Simulation summary

1. orthorhombic molybdic oxide (Cmcm): rev-vdW-DF2 average volume per atom 13 A^3/atom; vs expt.: MoO3 (Pnma): volume = 12.68 Å³/atom (diffraction)
2. monoclinic CrPd3Au (C2/c), spins ferromagnetic: r2SCAN electronic DOS in a window of about ±0.2 eV centered on the Fermi energy 0.998 states/eV per atom, spin polarization near E_F 58.02 %, largest single-site spin moment (m_max) 3.572 Bohr magnetons
3. cubic Sr2RuAlO6 (Fm-3m), +1% biaxial strain in the (001) plane: HSE06 (remark: not the ground state) largest single-site spin moment (m_max) 2.077 Bohr magnetons, ΔE vs. the undeformed cell 2.133 meV/atom, mean in-plane stress σ_∥ (positive = tensile) 3.218 GPa
4. Pd2AuIn (P4/mmm): PET-OMat-S (machine-learned potential) bulk modulus B_0 136 GPa
5. orthorhombic CH3Cl3Sn (Pnma), at 6 GPa: PBEsol+D3 theoretical direct band gap 3.378 eV
6. Cd2Zn4S2TeSe3 (Cm), +1% uniaxial strain along [001]: Stillinger-Weber (force field) ΔE vs. the undeformed cell 0.714 meV/atom, uniaxial stress σ (positive in tension) 0.924 GPa
7. BTl3Al3Sb7 (R3m): MS0 (remark: doubtful: it includes the strain energy of another functional's geometry) E_form 0.1 eV/atom
8. trigonal Hf2Au4Cd3 (P-3m1): HSE06 E_form -0.3 eV/atom
9. monoclinic Sr2CaMgCu4As4 (C2/m): BEEF-vdW (remark: doubtful: it includes the strain energy of another functional's geometry) E_form -0.7 eV/atom
10. orthorhombic ordered PbGe0.75Sn0.25 (Amm2), at 1 GPa: r2SCAN electronic DOS in a window of about ±0.2 eV centered on the Fermi energy 0.180 states/eV per atom
11. Pd3Au3In2 (Pmmm): r2SCAN average volume per atom 17 A^3/atom
12. Al3Ga (Pm-3m): LDA Fermi velocity averaged over the Fermi surface 12.92 10⁵ m/s
13. monoclinic Sc3AsS (P2_1/m): r²SCAN+SOC electronic DOS in a window of about ±0.2 eV centered on the Fermi energy 0.544 states/eV per atom
14. trigonal In2AlPAs2 (P-3m1): BEEF-vdW average volume per atom 22 A^3/atom
15. trigonal silicon diselenide (P-3m1): HSE06+D3(BJ) theoretical direct band gap 1.867 eV, 50th-percentile optical transition energy 5.939 eV
16. monoclinic Sn2VS4Te2 (Cm): LDA theoretical bandgap 0.0 eV
17. hexagonal ZrMn6GaPb5 (P-6m2): vdW-DF-cx (remark: not the ground state; doubtful: it includes the strain energy of another functional's geometry) E_form 0.2 eV/atom
18. tetragonal UCoAs2 (P4/nmm): MACE-MPA-0 (machine-learned potential) average volume per atom 18 A^3/atom; vs expt.: volume = 17.95 Å³/atom (diffraction)
19. orthorhombic Ti2NbHfSi4 (Pmmm), on the lattice of Ti2NbVSi4: HSE06 theoretical bandgap 0.0 eV
20. tetragonal CaCu4As2 (P4_2/mnm): PBEsol E_form -0.4 eV/atom
21. cubic ZrFePt4 (F-43m): LAK electronic DOS in a window of about ±0.2 eV centered on the Fermi energy 0.932 states/eV per atom, spin polarization near E_F -64.74 %, largest single-site spin moment (m_max) 3.442 Bohr magnetons
22. orthorhombic La3NbO7 (Pnma), +2.4% biaxial strain in the (100) plane: PBEsol (remark: without LO-TO splitting) highest phonon wavenumber at q = 0 (without LO–TO splitting) 829 1/cm
23. orthorhombic Mo2W2PdPt7 (Pmm2), -1.5% biaxial strain in the (001) plane: r2SCAN electronic DOS in a window of about ±0.4 eV centered on the Fermi energy 0.528 states/eV per atom, ΔE vs. the undeformed cell 13.12 meV/atom, mean in-plane stress σ_∥ (positive = tensile) -9.393 GPa
24. trigonal TiMoSi2C4 (P3m1): r2SCAN cell parameter a 3.164 Å, c 10.79 Å, density ρ 4.404 g/cm^3, mean nearest-neighbour distance 1.927 Å